DFT results

According to rigid-ion Morse (force field), CaO6SrZr2 [Imm2] has a modulus of rigidity (Hill average) of 89.06 GPa, an E_VRH of 228.3 GPa, a Hill-averaged Poisson ratio of 0.282, a polycrystalline longitudinal elastic wave velocity v_l of 7.696 km/s, a speed of sound (shear waves, polycrystal) of 4.242 km/s and a θ_D from elastic constants of 589.3 K.
At the EAM (force field) level, Mo2Co [Fm-3m] (remark: doubtful: the cell is unstable against strain in DFT) shows a modulus of rigidity (Hill average) of 37.44 GPa, an E_VRH of 104.2 GPa, a C11 of 218.8 GPa, a C12 of 130.6 GPa, a C44 of 33.57 GPa and a Hill-averaged Poisson ratio of 0.392.
According to SevenNet-l3i5 (machine-learned potential), CoNiRu2Si8 [R3m] has a modulus of rigidity (Hill average) of 24.27 GPa, an E_VRH of 69.32 GPa, a C11 of 173.9 GPa, a C12 of 138.4 GPa, a C13 of 154.5 GPa and a C33 of 248.8 GPa.
At the SevenNet-l3i5 (machine-learned potential) level, Ga2InLuO6 [Cm] shows a modulus of rigidity (Hill average) of 55.94 GPa, an E_VRH of 144.3 GPa, a Hill-averaged Poisson ratio of 0.290, a polycrystalline longitudinal elastic wave velocity v_l of 5.198 km/s, a speed of sound (shear waves, polycrystal) of 2.826 km/s and a θ_D from elastic constants of 405.0 K.
At the PET-OMat-S (machine-learned potential) level, Cd2CuO6Zn3 [P3m1] shows a modulus of rigidity (Hill average) of 27.72 GPa, an E_VRH of 76.73 GPa, a C11 of 144.1 GPa, a C12 of 88.21 GPa, a C13 of 90.13 GPa and a C33 of 171.2 GPa.
According to MACE-MPA-0 (machine-learned potential), BaCdOS [Cmcm] has a modulus of rigidity (Hill average) of 18.83 GPa, an E_VRH of 50.84 GPa, a Hill-averaged Poisson ratio of 0.350, a polycrystalline longitudinal elastic wave velocity v_l of 3.848 km/s, a speed of sound (shear waves, polycrystal) of 1.849 km/s and a θ_D from elastic constants of 219.4 K.
According to SevenNet-0 (machine-learned potential), FePt3 [Pm-3m] (in the Ni3Fe lattice) has a modulus of rigidity (Hill average) of 45.51 GPa, an E_VRH of 135.2 GPa, a C11 of 1625 GPa, a C12 of 1459 GPa, a C44 of 29.69 GPa and a Hill-averaged Poisson ratio of 0.485.
According to PET-OMat-S (machine-learned potential), GaIn2Sb3 [P3m1] has a modulus of rigidity (Hill average) of 18.05 GPa, an E_VRH of 46.46 GPa, a C11 of 62.89 GPa, a C12 of 24.63 GPa, a C13 of 19.60 GPa and a C33 of 73.81 GPa.
At the PBE level, magnesium metagermanate (MgGeO3) [R-3] (in the MgTiO3 lattice) shows a modulus of rigidity (Hill average) of 80.98 GPa, an E_VRH of 202.4 GPa, a C11 of 291.4 GPa, a C12 of 103.1 GPa and a C13 of 49.87 GPa.
At the SevenNet-l3i5 (machine-learned potential) level, bcc iron shows a modulus of rigidity (Hill average) of 56.68 GPa, an E_VRH of 143.7 GPa, a C11 of 134.7 GPa, a C12 of 87.28 GPa, a C44 of 100.2 GPa and a Hill-averaged Poisson ratio of 0.268. When Fe (Im-3m) is measured, the shear modulus is 82 GPa (α, 293 K), the Young's modulus is 210 GPa (α, 293 K), the C11 is 228 GPa (bcc, single crystal, 298 K), the C12 is 135.4 GPa (single crystal, 300 K), the C44 is 116.4 GPa (α, single crystal) and the Poisson's ratio is 0.28 (α, bcc).
At the LDA level, ordered CdSe0.5Te0.5 [P3m1] shows a modulus of rigidity (Hill average) of 14.94 GPa, an E_VRH of 40.71 GPa, a C11 of 70.28 GPa, a C12 of 41.19 GPa, a C13 of 34.89 GPa and a C33 of 82.40 GPa.
According to SevenNet-0 (machine-learned potential), Mn3S2Te [P3m1] (remark: not the ground state) has a modulus of rigidity (Hill average) of 15.23 GPa, an E_VRH of 41.86 GPa, a C11 of 78.66 GPa, a C12 of 45.89 GPa, a C13 of 42.29 GPa and a C33 of 80.27 GPa.